Computed values

MS2 predicts that MoPt2-type VPt₂ has a volume of 14 Å³/atom. Experiment gives it a volume of 14.39 Å³/atom (diffraction).
optB88-vdW gives europium boride (EuB₆) in Pm3̄m a lattice constant a of 4.151 Å. Experimentally, EuB6 (Pm-3m) has a = 4.19 Å (CaB6 type, neutron powder diffraction).
GGA-PBE gives B4C in Cm an electronic permittivity of 7.03.
BLYP gives monoclinic CuMnO₂ (remark: in its own antiferromagnetic order) a net moment of 0.0 μB/atom.
CAM-B3LYP predicts that zinc arsenide (ZnAs) in Pbca (geometry optimized with r2SCAN) has a calculated band gap of 3.2 eV. In the lab, it shows a band gap of 0.9 eV (diffuse reflectance).
OFR2 gives α-Ti an elastic constant C33 of 208 GPa, an elastic constant C44 of 52.9 GPa and an elastic constant C66 of 55.4 GPa. Measurements on it find a C33 of 181 GPa (hcp), a C44 of 47 GPa (hcp, single crystal) and a C66 of 35.2 GPa (single crystal).
RPBE gives strontium iron arsenide (SrFe₂As₂) in I4/mmm (remark: the same as without the splitting, since it is a metal in RPBE) a highest phonon at Γ with LO-TO splitting of 257 cm⁻¹.
r2SCANh predicts that lutetium silicide (Lu₅Si₃) in P6₃/mcm has a volume of 22 Å³/atom. In experiments on it, the volume is 22.35 Å³/atom (diffraction).